ordered AlSe0.75S0.25 (space group #156), at the lattice parameters of Ga4Se3S | HSE06@PBE | calculated band-gap energy 1.69 eV
quadruple perovskite Cu3GdMn4O12 | PBE+U | V/N 10.2 Å^3/atom
Cu2GaO4Sc (space group #164), -1.5% biaxial strain parallel to (0001) | DFT (PBE) | lowest q = 0 optical phonon frequency ν_opt (minus sign if imaginary) 53.06 cm^-1
O5SbTa (space group #107), at 6 GPa | PBE0@PBE | calculated lowest direct bandgap 4.683 eV
ordered Sn0.25Si0.75C (space group #215), +0.5% biaxial strain parallel to (111) | DFT (PBE) | V/N 11.9 Å^3/atom
GeMoNi (space group #107) | DFT (PBEsol) | E_form -0.03 eV per atom
PbGe3Se8 (space group Cmmm), on the lattice of PbSn3Se8 | DFT (PBEsol) | density of states within about 0.4 eV of the Fermi energy 0.850 states/eV per atom
HfS6SnTa (space group #156), at 2 GPa | PBE+D3(BJ) | (V − V_0)/V_0 -4.565 %
β-gallium(II) sulfide (space group #194), +4.5% biaxial strain parallel to (0001) | PBE+D3(BJ) | V/N 22.9 Å^3/atom; vs experimental value: unstrained GaS (P63/mmc): volume 21.57 Å³/atom (diffraction)
Ba3HfSn2O9 (space group P4/mmm) | DFT (PBE) | V/N 14.7 Å^3/atom
Li2NbO6Sb (space group #148) | DFT (PBE) | direction-averaged hole mass m_h (harmonic mean) 2.093 m_e
FeLa2MnO6 (space group #123) | DFT (PBEsol) | density of states within about 0.2 eV of the Fermi energy 0.311 states/eV per atom | spin polarization near the Fermi level -40.93 % | largest local spin magnetic moment μ_spin 3.196 Bohr magnetons